Computed values

crystal & symmetry & lab value & method & static dielectric constant \\
\hline
Be3Si9B36C & R3m & - & DFT-r2SCAN & 11.4 \\
SrGd2O4 & Pnma & - & r²SCAN, with HSE06's ε∞ & 22.5 \\
sulvanite-type Cu3TaSe4 & P-43m & - & r²SCAN+rVV10 & 7.0 \\
AgScS2 & R3m & - & HSE06+D3 & 14.8 \\
BeZn3Te4 & P-43m & - & r²SCAN+rVV10 & 9.9 \\
cubic Sc2O3 & Ia-3 & static permittivity = 14 & DFT-r2SCAN & 15.6 \\
monoclinic strontium chromate & - & - & r²SCANh & 8.9 \\
SbP2O7 & P2_1/c & - & DFT-r2SCAN & 8.9 \\